Relaxed structures from a DFT study of interstitial P in ZnTe (F-43m)

They can include metastable forms and reference structures, such as a clean host or a free molecule. Learned potentials proposed many of the starting structures, and made any amorphous part.

A periodic cell (PTe27Zn27, charge +3), relaxed in r2SCAN+rVV10 with forces of up to 0.12 eV/Å left:
55
Lattice="9.1221 0 -9.1221 0 9.1221 -9.1221 9.1221 9.1221 0" pbc="T T T"
Te 10.638 10.638 -16.734
Te 13.704 13.698 -16.698
Te 16.7 16.686 -16.691
Zn 12.175 15.205 -15.187
Zn 15.192 18.22 -15.183
Zn 9.101 12.176 -15.03
Te 10.589 7.576 -13.691
Te 7.575 10.599 -13.663
Te 13.685 10.704 -13.679
Te 10.667 13.698 -13.654
Te 16.701 13.693 -13.705
Te 13.679 16.709 -13.678
Zn 15.189 15.201 -12.174
Zn 12.166 18.22 -12.168
Zn 9.116 9.136 -12.135
Zn 6.111 12.145 -12.132
Zn 12.115 12.153 -12.112
Zn 9.123 15.157 -12.106
Te 10.667 4.549 -10.68
Te 7.571 7.598 -10.671
Te 4.576 10.596 -10.673
Te 13.658 13.693 -10.664
Te 10.659 16.697 -10.654
Te 13.7 7.583 -10.577
Te 10.632 10.614 -10.631
Te 16.743 10.631 -10.619
Te 7.611 13.642 -10.629
P 9.135 3.043 -9.123
Zn 9.11 6.225 -9.119
Zn 6.104 9.137 -9.131
Zn 12.134 9.134 -9.113
Zn 9.115 12.127 -9.12
Zn 3.214 12.176 -9.149
Zn 15.027 12.17 -9.092
Zn 12.111 15.149 -9.12
Zn 6.13 15.152 -9.117
Zn 9.12 18.075 -9.096
Te 4.55 7.571 -7.664
Te 7.567 4.549 -7.576
Te 10.666 7.592 -7.576
Te 7.602 10.614 -7.609
Te 13.662 10.593 -7.57
Te 10.625 13.636 -7.614
Zn 9.124 9.132 -6.114
Zn 12.13 12.143 -6.111
Zn 6.125 12.156 -6.125
Zn 9.131 15.15 -6.119
Zn 5.921 6.219 -5.919
Zn 3.234 8.923 -5.896
Te 4.557 4.487 -4.561
Te 10.666 10.59 -4.585
Te 7.663 7.576 -4.548
Zn 3.206 6.223 -3.191
Zn 5.913 8.942 -3.212
Zn 9.144 12.161 -3.216

A periodic cell (PTe27Zn27, charge +2, atomic moments summing to 0.5 μB), relaxed in r2SCAN+rVV10 with forces of up to 0.11 eV/Å left:
55
Lattice="9.1221 0 -9.1221 0 9.1221 -9.1221 9.1221 9.1221 0" pbc="T T T"
Te 13.672 13.666 -16.751
Te 16.689 16.692 -16.757
Te 10.656 10.638 -16.71
Zn 9.111 6.101 -15.214
Zn 12.136 9.097 -15.19
Zn 9.123 12.148 -15.203
Te 16.738 13.596 -13.777
Te 13.69 16.688 -13.759
Te 10.629 7.569 -13.695
Te 7.619 10.643 -13.664
Te 13.672 10.611 -13.7
Te 10.628 13.669 -13.695
Zn 6.283 6.018 -12.231
Zn 9.138 9.099 -12.186
Zn 12.099 12.098 -12.229
Zn 18.234 12.163 -12.158
P 13.112 16.162 -11.231
Te 10.631 4.536 -10.665
Te 13.653 7.573 -10.671
Te 10.627 10.615 -10.652
Te 16.686 10.624 -10.683
Te 13.656 13.608 -10.674
Te 7.578 13.669 -10.652
Te 7.625 7.58 -10.645
Te 4.563 10.654 -10.643
Te 10.57 16.692 -10.637
Zn 6.043 9.068 -9.158
Zn 12.15 9.088 -9.16
Zn 9.067 12.112 -9.171
Zn 12.133 3.048 -9.131
Zn 9.141 6.046 -9.129
Zn 9.022 0.116 -9.02
Zn 6.168 2.994 -9.036
Zn 2.974 6.018 -8.931
Te 7.552 10.595 -7.653
Te 7.621 4.564 -7.583
Te 4.557 7.579 -7.581
Te 10.633 7.59 -7.622
Te 13.644 10.627 -7.634
Te 10.552 13.601 -7.587
Zn 6.193 0.122 -6.179
Zn 3.045 3.045 -6.089
Zn 6.073 6.047 -6.065
Zn 12.111 6.025 -6.133
Zn 9.063 9.074 -6.141
Zn 6.029 12.107 -6.14
Te 10.553 10.654 -4.651
Te 4.54 4.539 -4.572
Te 7.581 7.589 -4.573
Zn 2.972 0.211 -3.097
Zn 6.073 3.053 -3.068
Zn 9.071 6.031 -3.091
Zn 3.022 6.058 -3.058
Zn 6.042 9.084 -3.057
Zn 6.038 6.069 -0.043

A periodic cell (PTe27Zn27, charge +2, atomic moments summing to 0.5 μB), relaxed in r2SCAN+rVV10:
55
Lattice="9.1221 0 -9.1221 0 9.1221 -9.1221 9.1221 9.1221 0" pbc="T T T"
Te 10.636 10.675 -16.764
Te 13.676 13.701 -16.845
Te 16.71 16.735 -16.756
Zn 6.113 9.132 -15.194
Zn 9.115 12.151 -15.203
Zn 12.22 15.162 -15.184
Te 10.681 7.61 -13.665
Te 7.623 10.628 -13.682
Te 10.651 13.655 -13.691
Te 16.823 13.66 -13.692
Te 13.716 16.709 -13.683
Te 13.736 10.559 -13.636
P 14.291 13.039 -13.319
Zn 9.14 9.146 -12.18
Zn 6.112 12.151 -12.165
Zn 3.066 9.108 -12.149
Zn 9.15 15.19 -12.149
Zn 6.088 6.261 -12.01
Zn 12.007 12.169 -12.036
Te 10.654 4.579 -10.661
Te 13.696 7.602 -10.656
Te 4.594 10.617 -10.661
Te 7.634 13.657 -10.661
Te 7.699 7.625 -10.574
Te 10.643 10.573 -10.57
Te 16.748 10.653 -10.618
Te 10.647 16.725 -10.647
Te 13.665 13.692 -10.539
Zn 6.123 3.026 -9.069
Zn 9.189 6.065 -9.063
Zn 0.018 9.119 -9.127
Zn 6.092 9.141 -9.127
Zn 12.225 9.096 -9.07
Zn 9.152 12.192 -9.133
Zn 2.978 6.177 -9.031
Te 7.625 4.565 -7.591
Te 4.618 7.609 -7.577
Te 10.706 7.573 -7.56
Te 7.708 10.575 -7.629
Te 13.709 10.636 -7.581
Te 10.676 13.653 -7.576
Zn 6.212 12.217 -6.401
Zn 0.113 6.219 -6.221
Zn 2.959 9.097 -6.208
Zn 6.111 6.065 -6.054
Zn 3.093 3.037 -6.048
Zn 9.197 9.086 -6.029
Te 7.643 7.574 -4.557
Te 10.689 10.625 -4.551
Te 4.599 4.547 -4.55
Zn 0.076 2.972 -2.995
Zn 3.09 6.066 -3.05
Zn 6.207 9.057 -2.962
Zn 3.047 3.011 -0.078
Zn 6.136 6.095 -0.074

A periodic cell (PTe27Zn27, charge +2, atomic moments summing to 0.6 μB), relaxed in r2SCAN+rVV10:
55
Lattice="9.1221 0 -9.1221 0 9.1221 -9.1221 9.1221 9.1221 0" pbc="T T T"
Te 10.679 10.641 -16.762
Te 13.684 13.686 -16.757
Te 16.692 16.777 -16.811
Zn 9.176 12.119 -15.216
Zn 18.175 15.293 -15.232
Te 16.738 13.652 -13.754
Te 10.615 7.614 -13.718
Te 7.558 10.666 -13.747
Te 13.675 10.657 -13.713
Te 10.612 13.71 -13.729
Te 13.688 16.694 -13.724
Zn 6.2 6.108 -12.277
Zn 12.037 12.124 -12.275
Zn 12.16 6.152 -12.192
Zn 3.095 9.12 -12.176
Zn 9.042 9.101 -12.242
Te 17.048 10.506 -10.901
Te 10.688 4.59 -10.669
Te 7.572 7.585 -10.657
Te 4.569 10.648 -10.677
Te 10.525 10.631 -10.702
Te 7.567 13.695 -10.684
Te 10.706 16.657 -10.715
Te 13.674 7.635 -10.642
Te 13.579 13.646 -10.641
P 13.978 11.222 -9.888
Zn 6.883 3.089 -9.286
Zn 9.143 6.099 -9.192
Zn 11.954 9.016 -9.202
Zn 6.057 9.134 -9.153
Zn 9.042 12.169 -9.158
Zn 0.137 9.051 -9.131
Zn 2.971 6.101 -9.035
Te 4.546 7.61 -7.631
Te 10.579 7.551 -7.583
Te 7.577 10.625 -7.632
Te 10.517 13.718 -7.631
Te 7.685 4.638 -7.533
Te 13.365 10.614 -7.53
Zn 6.008 6.137 -6.078
Zn 12.172 6.063 -6.121
Zn 3.034 9.124 -6.092
Zn 9.079 9.136 -6.101
Zn 15.213 9.133 -6.133
Zn 6.063 12.162 -6.138
Zn 2.891 3.245 -6.018
Te 4.549 4.595 -4.566
Te 7.584 7.59 -4.588
Te 10.699 10.594 -4.622
Zn 0.181 3.149 -3.194
Zn 6.066 3.059 -3.071
Zn 9.09 6.082 -3.064
Zn 6.048 9.13 -3.089
Zn 3.066 3.053 -0.035
Zn 6.064 6.084 -0.033

A periodic cell (PTe27Zn27, charge +1), relaxed in r2SCAN+rVV10:
55
Lattice="9.1221 0 -9.1221 0 9.1221 -9.1221 9.1221 9.1221 0" pbc="T T T"
Te 13.677 13.654 -16.761
Te 10.656 10.659 -16.697
Te 16.698 16.701 -16.75
Zn 12.143 9.099 -15.198
Zn 9.173 12.202 -15.157
Te 13.709 16.693 -13.844
Te 10.625 7.574 -13.699
Te 13.675 10.604 -13.706
Te 7.632 10.665 -13.67
Te 16.717 13.632 -13.734
Te 10.673 13.712 -13.653
Zn 6.202 6.085 -12.189
Zn 9.128 9.103 -12.181
Zn 12.11 12.072 -12.214
P 12.863 15.894 -11.472
Te 10.628 4.541 -10.663
Te 13.658 7.58 -10.666
Te 16.699 10.628 -10.664
Te 13.665 13.529 -10.667
Te 7.624 7.594 -10.646
Te 4.56 10.649 -10.645
Te 10.617 10.606 -10.647
Te 7.565 13.653 -10.648
Te 10.487 16.694 -10.621
Zn 6.036 9.072 -9.164
Zn 9.135 6.07 -9.137
Zn 12.157 9.103 -9.149
Zn 9.078 12.126 -9.148
Zn 9.045 0.104 -9.017
Zn 6.184 3.009 -9.025
Zn 3.012 6.075 -9.009
Te 7.639 4.58 -7.567
Te 4.553 7.587 -7.583
Te 10.628 7.602 -7.626
Te 7.56 10.598 -7.64
Te 13.664 10.633 -7.627
Te 10.589 13.632 -7.608
Zn 6.193 0.11 -6.159
Zn 12.127 6.038 -6.167
Zn 6.066 6.069 -6.072
Zn 9.085 9.105 -6.115
Zn 6.051 12.125 -6.122
Zn 12.152 12.159 -6.089
Zn 9.11 15.198 -6.092
Te 4.54 4.541 -4.577
Te 7.577 7.599 -4.576
Te 10.604 10.626 -4.6
Zn 3.034 0.098 -3.05
Zn 6.059 3.043 -3.061
Zn 9.038 6.037 -3.075
Zn 3.023 6.065 -3.059
Zn 9.115 12.158 -3.05
Zn 6.053 9.1 -3.048
Zn 3.021 3.041 -0.022
Zn 6.048 6.074 -0.034

A periodic cell (PTe27Zn27, charge +1), relaxed in r2SCAN+rVV10 with forces of up to 0.11 eV/Å left:
55
Lattice="9.1221 0 -9.1221 0 9.1221 -9.1221 9.1221 9.1221 0" pbc="T T T"
Te 13.674 13.666 -16.754
Te 10.65 10.518 -16.714
Te 16.705 16.685 -16.733
Zn 12.162 15.153 -15.2
Zn 15.175 18.18 -15.209
Zn 9.083 12.107 -15.106
Te 10.607 7.579 -13.711
Te 7.554 10.566 -13.663
Te 13.698 10.644 -13.664
Te 16.701 13.65 -13.723
Te 10.606 13.666 -13.691
Te 13.693 16.649 -13.67
Zn 12.121 12.144 -12.182
Zn 9.098 15.181 -12.157
Zn 12.153 18.179 -12.186
Zn 9.108 9.082 -12.136
Zn 15.22 9.132 -12.141
Zn 15.218 15.143 -12.147
Te 10.677 4.449 -10.857
Te 4.577 10.562 -10.682
Te 10.617 10.618 -10.659
Te 13.64 13.65 -10.664
Te 7.577 13.653 -10.66
Te 10.627 16.685 -10.657
Te 7.629 7.515 -10.613
Te 13.694 7.607 -10.634
Te 16.729 10.631 -10.633
Zn 3.137 12.108 -9.156
Zn 15.086 12.066 -9.178
Zn 6.105 9.077 -9.131
Zn 12.153 9.142 -9.148
Zn 9.094 12.143 -9.146
Zn 6.083 15.183 -9.139
Zn 12.128 15.164 -9.134
Zn 9.24 6.196 -9.002
P 9.707 3.809 -8.539
Te 7.389 4.454 -7.569
Te 4.53 7.576 -7.634
Te 7.582 10.615 -7.624
Te 13.653 10.585 -7.582
Te 10.616 13.644 -7.625
Te 10.716 7.667 -7.527
Zn 9.091 9.138 -6.088
Zn 6.061 12.143 -6.119
Zn 12.126 12.138 -6.113
Zn 9.109 15.166 -6.112
Zn 5.989 6.183 -5.987
Zn 3.119 9.07 -6.002
Te 4.531 4.53 -4.587
Te 10.658 10.582 -4.588
Te 7.604 7.605 -4.546
Zn 9.062 12.064 -3.155
Zn 3.133 6.187 -3.13
Zn 6.065 3.026 -3.049
Zn 9.09 9.065 -0.027

A periodic cell (PTe27Zn27, charge +3), relaxed in r2SCAN+rVV10 with forces of up to 0.11 eV/Å left:
55
Lattice="9.1221 0 -9.1221 0 9.1221 -9.1221 9.1221 9.1221 0" pbc="T T T"
Te 13.672 13.673 -16.753
Te 16.691 16.679 -16.766
Te 10.659 10.628 -16.718
Zn 12.121 9.1 -15.181
Zn 18.231 15.226 -15.215
Te 16.756 13.568 -13.798
Te 10.628 7.559 -13.691
Te 7.602 10.63 -13.665
Te 13.668 10.611 -13.696
Te 10.589 13.628 -13.739
Te 13.669 16.659 -13.667
Zn 6.325 5.994 -12.277
Zn 12.067 12.103 -12.258
Zn 9.116 3.036 -12.154
Zn 9.137 9.102 -12.202
P 4.227 7.271 -10.997
Te 10.632 4.533 -10.673
Te 13.65 7.577 -10.674
Te 10.625 10.612 -10.658
Te 16.683 10.625 -10.696
Te 7.578 13.672 -10.656
Te 13.61 13.706 -10.711
Te 10.665 16.657 -10.663
Te 7.605 7.569 -10.645
Te 4.556 10.618 -10.644
Zn 12.145 9.086 -9.168
Zn 9.068 12.114 -9.19
Zn 12.119 3.052 -9.125
Zn 9.147 6.026 -9.123
Zn 6.084 9.101 -9.112
Zn 9.02 0.128 -9.022
Zn 6.16 2.997 -9.046
Zn 2.932 5.998 -8.884
Te 7.604 4.563 -7.595
Te 4.555 7.573 -7.59
Te 10.635 7.585 -7.627
Te 7.574 10.614 -7.631
Te 13.628 10.63 -7.645
Te 10.532 13.576 -7.568
Zn 6.193 0.133 -6.2
Zn 3.049 3.04 -6.087
Zn 9.083 2.99 -6.117
Zn 6.077 6.029 -6.055
Zn 12.084 6.003 -6.126
Zn 9.06 9.049 -6.143
Zn 6.008 12.108 -6.14
Te 10.533 10.659 -4.672
Te 4.529 4.533 -4.569
Te 7.579 7.583 -4.568
Zn 2.942 0.23 -3.138
Zn 6.076 3.054 -3.08
Zn 9.083 6.003 -3.121
Zn 3.026 6.063 -3.054
Zn 6.038 9.082 -3.058
Zn 6.033 6.074 -0.053

A periodic cell (PTe64Zn64, charge +2, atomic moments summing to 0.5 μB), relaxed in r2SCAN+rVV10:
129
Lattice="-12.1628 0 12.1628 0 12.1628 12.1628 -12.1628 12.1628 0" pbc="T T T"
Zn -3.044 3.06 0.021
Zn -0.087 0.154 0.14
Zn -5.952 6.034 0.127
Zn -9.18 9.083 0.228
Zn -3.037 0.035 3.043
Zn -6.059 3.06 3.037
Zn -0.008 3.075 3.066
Zn -9.11 6.077 3.076
Zn -3.016 6.081 3.065
Zn -12.179 9.147 3.074
Zn -6.069 9.12 3.092
Zn -9.131 12.176 3.083
Te -4.559 4.571 4.565
Te -7.603 7.603 4.572
Te -10.646 10.646 4.569
Te -13.677 13.691 4.566
Zn -5.936 0.158 5.994
Zn -9.108 3.086 6.067
Zn -3.014 3.076 6.073
Zn -12.159 6.1 6.085
Zn -6.072 6.095 6.086
Zn -0.009 6.081 6.073
Zn -15.17 9.147 6.065
Zn -9.123 9.132 6.091
Zn -3.051 9.118 6.081
Zn -12.159 12.18 6.085
Zn -6.088 12.17 6.094
Zn -9.133 15.198 6.078
Te -7.601 4.574 7.599
Te -10.641 7.606 7.603
Te -4.561 7.608 7.605
Te -13.674 10.647 7.598
Te -7.603 10.645 7.603
Te -16.685 13.726 7.634
Te -10.64 13.686 7.604
Te -13.672 16.737 7.61
Zn -9.172 0.242 9.077
Zn -12.178 3.086 9.136
Zn -6.07 3.095 9.114
Zn -15.168 6.075 9.134
Zn -9.121 6.097 9.124
Zn -3.05 6.087 9.113
Zn -18.008 9.081 9.067
Zn -12.154 9.131 9.122
Zn -6.086 9.128 9.121
Zn -0.054 9.084 9.079
Zn -15.158 12.178 9.113
Zn -9.123 12.165 9.121
Zn -3.06 12.164 9.124
Zn -12.165 15.198 9.111
Zn -6.091 15.197 9.124
Zn -9.178 18.189 9.066
Te -10.646 4.573 10.643
Te -13.672 7.602 10.641
Te -7.602 7.606 10.642
Te -10.641 10.645 10.641
Te -4.564 10.648 10.642
Te -13.677 13.691 10.649
Te -7.603 13.686 10.642
Te -10.649 16.718 10.644
Te -13.695 19.765 10.645
Te -16.679 10.653 10.656
Te -19.749 13.724 10.656
Te -16.719 16.737 10.652
Zn -12.206 18.212 12.137
Zn -9.131 3.092 12.174
Zn -12.158 6.094 12.171
Zn -6.083 6.101 12.161
Zn -15.151 9.12 12.177
Zn -9.123 9.128 12.158
Zn -3.058 9.133 12.155
Zn -18.254 12.149 12.154
Zn -12.149 12.17 12.156
Zn -6.084 12.172 12.16
Zn -15.219 15.196 12.158
Zn -9.12 15.197 12.153
Te -13.679 4.571 13.685
Te -16.686 7.641 13.721
Te -10.639 7.607 13.683
Te -7.603 10.648 13.68
Te -19.752 10.65 13.724
Te -13.67 10.659 13.689
Te -22.775 13.723 13.72
Te -16.739 13.668 13.669
Te -10.638 13.691 13.683
Te -4.566 13.687 13.678
Te -19.756 16.735 13.687
Te -13.701 16.71 13.68
Te -7.612 16.735 13.681
Te -10.711 19.702 13.733
Te -16.72 19.773 13.687
Te -13.689 22.807 13.688
Zn -9.132 6.085 15.193
Zn -12.163 9.118 15.193
Zn -6.089 9.133 15.186
Zn -15.214 12.165 15.193
Zn -9.12 12.164 15.185
Zn -18.25 15.195 15.188
Zn -12.168 15.204 15.195
Zn -15.21 18.244 15.197
Te -13.674 7.614 16.733
Te -10.645 10.649 16.712
Te -16.719 10.659 16.736
Te -19.759 13.689 16.728
Te -13.698 13.687 16.709
Te -7.611 13.698 16.717
Te -22.798 16.737 16.734
Te -16.727 16.709 16.705
Te -10.653 16.727 16.721
Te -19.762 19.764 16.71
Te -13.688 19.765 16.718
Te -16.718 22.806 16.717
Zn -9.168 9.08 18.188
Zn -12.205 12.14 18.202
Zn -15.212 15.204 18.238
Zn -18.271 18.21 18.199
Te -10.711 13.734 19.696
Te -16.674 19.7 19.695
Te -19.745 22.804 19.687
Te -13.695 10.649 19.761
Te -16.724 13.691 19.769
Te -19.764 16.717 19.757
Te -13.686 16.726 19.752
Te -22.807 19.771 19.764
P -20.334 22.237 22.22
Te -13.692 13.698 22.796
Te -16.725 16.733 22.795
Te -19.769 19.698 22.799
Te -22.878 22.809 22.823

A periodic cell (PTe27Zn27, charge +2, atomic moments summing to 0.5 μB), relaxed in r2SCAN+rVV10 with forces of up to 0.10 eV/Å left:
55
Lattice="9.1221 0 -9.1221 0 9.1221 -9.1221 9.1221 9.1221 0" pbc="T T T"
Te 10.664 10.511 -16.702
Te 13.691 13.659 -16.723
Te 16.703 16.678 -16.723
Zn 12.155 15.153 -15.207
Zn 15.168 18.188 -15.222
Zn 9.07 12.137 -15.061
Te 10.593 7.58 -13.716
Te 7.54 10.573 -13.676
Te 10.639 13.657 -13.672
Te 16.711 13.665 -13.707
Te 13.664 16.669 -13.699
Te 13.723 10.658 -13.64
Zn 9.112 9.117 -12.156
Zn 6.08 12.154 -12.159
Zn 15.175 15.153 -12.188
Zn 12.14 18.186 -12.193
Zn 15.235 9.135 -12.125
Zn 12.133 12.131 -12.142
Zn 9.102 15.16 -12.148
Te 10.71 4.557 -10.791
Te 7.554 7.575 -10.688
Te 4.563 10.571 -10.699
Te 13.656 13.664 -10.652
Te 10.637 16.676 -10.659
Te 13.716 7.611 -10.614
Te 10.624 10.602 -10.645
Te 16.75 10.655 -10.613
Te 7.592 13.639 -10.647
Zn 3.183 12.137 -9.168
Zn 9.083 18.139 -9.158
Zn 9.107 6.215 -9.132
Zn 6.085 9.116 -9.13
Zn 12.14 9.109 -9.13
Zn 9.102 12.121 -9.136
Zn 15.106 12.108 -9.145
Zn 12.117 15.149 -9.13
Zn 6.093 15.162 -9.137
P 9.567 3.515 -8.679
Te 4.525 7.579 -7.649
Te 10.657 7.573 -7.583
Te 7.594 10.6 -7.615
Te 13.657 10.594 -7.593
Te 10.616 13.632 -7.625
Te 7.451 4.563 -7.533
Zn 9.108 9.107 -6.099
Zn 6.099 12.132 -6.108
Zn 12.123 12.13 -6.118
Zn 9.112 15.15 -6.125
Zn 5.936 6.24 -5.921
Zn 3.192 9.021 -5.931
Te 4.533 4.507 -4.584
Te 10.648 10.591 -4.585
Te 7.622 7.61 -4.523
Zn 3.201 6.244 -3.183
Zn 9.096 12.105 -3.138

A periodic cell (PTe27Zn27, charge +2, net moment 1 μB), relaxed in HSE06:
55
Lattice="9.1221 0 -9.1221 0 9.1221 -9.1221 9.1221 9.1221 0" pbc="T T T"
Te 16.69 16.689 -16.756
Te 10.661 10.642 -16.71
Te 13.669 13.666 -16.746
Zn 12.139 9.097 -15.191
Zn 9.123 12.151 -15.203
Zn 18.234 15.221 -15.213
Te 16.744 13.585 -13.786
Te 10.629 7.568 -13.695
Te 7.617 10.645 -13.66
Te 13.669 10.614 -13.699
Te 10.633 13.673 -13.693
Te 13.69 16.689 -13.742
Zn 6.308 6.013 -12.244
Zn 9.139 9.1 -12.182
Zn 12.096 12.099 -12.231
Zn 18.237 12.163 -12.16
P 13.106 16.147 -11.236
Te 10.628 4.534 -10.665
Te 13.653 7.574 -10.672
Te 10.631 10.617 -10.653
Te 16.69 10.626 -10.683
Te 13.653 13.628 -10.676
Te 7.581 13.67 -10.655
Te 7.621 7.576 -10.648
Te 4.555 10.642 -10.649
Te 10.586 16.694 -10.637
Zn 6.043 9.07 -9.16
Zn 12.148 9.088 -9.16
Zn 9.062 12.107 -9.173
Zn 12.138 3.049 -9.135
Zn 9.144 6.051 -9.13
Zn 9.026 0.12 -9.016
Zn 6.175 2.994 -9.031
Zn 2.958 6.013 -8.906
Te 7.553 10.591 -7.652
Te 7.62 4.569 -7.585
Te 4.553 7.573 -7.586
Te 10.635 7.59 -7.62
Te 13.643 10.629 -7.634
Te 10.543 13.589 -7.582
Zn 6.194 0.126 -6.177
Zn 3.044 3.043 -6.086
Zn 12.109 6.026 -6.135
Zn 6.072 6.052 -6.062
Zn 9.061 9.074 -6.143
Zn 6.028 12.104 -6.144
Te 10.546 10.655 -4.657
Te 4.54 4.537 -4.573
Te 7.583 7.589 -4.57
Zn 2.962 0.225 -3.107
Zn 6.069 3.053 -3.062
Zn 9.071 6.031 -3.092
Zn 3.022 6.057 -3.058
Zn 6.042 9.087 -3.058
Zn 6.036 6.066 -0.043

A periodic cell (PTe27Zn27, charge +3), relaxed in HSE06:
55
Lattice="9.1221 0 -9.1221 0 9.1221 -9.1221 9.1221 9.1221 0" pbc="T T T"
Te 10.611 10.641 -16.756
Te 13.702 13.697 -16.697
Te 16.697 16.688 -16.684
Zn 12.174 15.205 -15.185
Zn 15.189 18.222 -15.181
Zn 9.101 12.175 -15.017
Te 10.587 7.581 -13.692
Te 7.579 10.596 -13.666
Te 13.685 10.7 -13.678
Te 10.665 13.696 -13.656
Te 16.697 13.692 -13.7
Te 13.68 16.705 -13.678
Zn 15.188 15.202 -12.174
Zn 12.171 18.221 -12.172
Zn 9.117 9.137 -12.132
Zn 6.113 12.143 -12.133
Zn 12.117 12.155 -12.115
Zn 9.122 15.157 -12.112
Te 10.66 4.54 -10.668
Te 7.573 7.594 -10.672
Te 4.576 10.596 -10.671
Te 13.66 13.692 -10.666
Te 10.666 16.69 -10.662
Te 13.699 7.586 -10.579
Te 10.635 10.616 -10.635
Te 16.762 10.649 -10.593
Te 7.61 13.643 -10.631
P 9.131 3.04 -9.117
Zn 9.113 6.234 -9.12
Zn 6.107 9.135 -9.131
Zn 12.132 9.136 -9.113
Zn 9.117 12.128 -9.12
Zn 3.227 12.174 -9.147
Zn 15.013 12.173 -9.091
Zn 12.116 15.15 -9.12
Zn 6.129 15.155 -9.115
Zn 9.124 18.041 -9.105
Te 4.548 7.577 -7.659
Te 7.574 4.539 -7.582
Te 10.667 7.59 -7.578
Te 7.601 10.614 -7.607
Te 13.664 10.591 -7.573
Te 10.629 13.64 -7.613
Zn 9.126 9.132 -6.114
Zn 12.131 12.142 -6.111
Zn 6.124 12.158 -6.123
Zn 9.127 15.15 -6.118
Zn 5.927 6.216 -5.926
Zn 3.222 8.935 -5.903
Te 4.558 4.488 -4.561
Te 10.664 10.591 -4.581
Te 7.658 7.581 -4.548
Zn 3.201 6.222 -3.191
Zn 5.917 8.947 -3.206
Zn 9.145 12.166 -3.225

A periodic cell (PTe27Zn27, charge +3), relaxed in DD-RSH-CAM:
55
Lattice="9.1221 0 -9.1221 0 9.1221 -9.1221 9.1221 9.1221 0" pbc="T T T"
Te 10.611 10.644 -16.756
Te 13.7 13.699 -16.694
Te 16.695 16.689 -16.681
Zn 12.176 15.206 -15.183
Zn 15.187 18.22 -15.179
Zn 9.103 12.174 -15.016
Te 10.582 7.583 -13.694
Te 7.578 10.594 -13.668
Te 13.685 10.709 -13.678
Te 10.668 13.699 -13.658
Te 16.694 13.694 -13.698
Te 13.68 16.706 -13.678
Zn 15.186 15.203 -12.176
Zn 12.172 18.219 -12.174
Zn 9.115 9.136 -12.132
Zn 6.114 12.14 -12.133
Zn 12.115 12.156 -12.114
Zn 9.124 15.155 -12.11
Te 10.657 4.537 -10.667
Te 7.572 7.592 -10.674
Te 4.574 10.593 -10.672
Te 13.662 13.694 -10.67
Te 10.668 16.694 -10.663
Te 13.702 7.588 -10.574
Te 10.635 10.615 -10.635
Te 16.764 10.651 -10.591
Te 7.61 13.643 -10.631
P 9.131 3.039 -9.117
Zn 9.113 6.233 -9.12
Zn 6.108 9.135 -9.133
Zn 12.131 9.136 -9.111
Zn 9.117 12.126 -9.121
Zn 3.229 12.173 -9.145
Zn 15.011 12.171 -9.094
Zn 12.115 15.148 -9.123
Zn 6.13 15.153 -9.113
Zn 9.124 18.04 -9.104
Te 4.547 7.578 -7.665
Te 7.576 4.536 -7.584
Te 10.669 7.587 -7.576
Te 7.601 10.614 -7.607
Te 13.666 10.589 -7.571
Te 10.628 13.639 -7.614
Zn 9.127 9.132 -6.115
Zn 12.13 12.139 -6.112
Zn 6.125 12.159 -6.125
Zn 9.125 15.148 -6.119
Zn 5.933 6.212 -5.932
Zn 3.213 8.947 -5.913
Te 4.557 4.484 -4.561
Te 10.666 10.589 -4.58
Te 7.664 7.583 -4.546
Zn 3.195 6.218 -3.183
Zn 5.927 8.959 -3.197
Zn 9.142 12.164 -3.228

A periodic cell (PTe27Zn27, charge +2, net moment 1 μB), relaxed in DD-RSH-CAM:
55
Lattice="9.1221 0 -9.1221 0 9.1221 -9.1221 9.1221 9.1221 0" pbc="T T T"
Te 13.673 13.67 -16.75
Te 16.689 16.695 -16.756
Te 10.663 10.646 -16.704
Zn 12.141 9.098 -15.186
Zn 9.125 12.154 -15.201
Zn 18.23 15.225 -15.217
Te 16.748 13.567 -13.804
Te 10.627 7.567 -13.697
Te 7.624 10.649 -13.657
Te 13.673 10.615 -13.694
Te 10.633 13.683 -13.691
Te 13.693 16.691 -13.719
Zn 6.347 6.002 -12.261
Zn 9.144 9.101 -12.181
Zn 12.094 12.101 -12.234
Zn 18.236 12.161 -12.157
P 13.108 16.133 -11.232
Te 10.631 4.534 -10.666
Te 7.632 7.574 -10.65
Te 13.652 7.572 -10.673
Te 4.55 10.648 -10.654
Te 10.636 10.619 -10.651
Te 16.687 10.629 -10.679
Te 7.578 13.673 -10.651
Te 13.648 13.651 -10.682
Te 10.607 16.695 -10.633
Zn 6.025 9.053 -9.177
Zn 12.153 9.088 -9.161
Zn 9.049 12.095 -9.181
Zn 12.14 3.05 -9.134
Zn 9.152 6.053 -9.129
Zn 9.037 0.119 -9.018
Zn 6.18 3.004 -9.026
Zn 2.94 6.001 -8.868
Te 7.531 10.572 -7.673
Te 7.626 4.578 -7.577
Te 4.55 7.571 -7.575
Te 10.642 7.593 -7.619
Te 13.648 10.631 -7.637
Te 10.524 13.57 -7.577
Zn 6.193 0.126 -6.166
Zn 9.047 9.068 -6.157
Zn 6.021 12.092 -6.157
Zn 3.048 3.041 -6.088
Zn 12.116 6.028 -6.135
Zn 6.073 6.055 -6.054
Te 10.529 10.66 -4.676
Te 4.538 4.536 -4.571
Te 7.584 7.593 -4.563
Zn 2.948 0.248 -3.124
Zn 6.07 3.054 -3.06
Zn 9.07 6.034 -3.086
Zn 3.02 6.057 -3.06
Zn 6.041 9.087 -3.054
Zn 6.038 6.07 -0.042
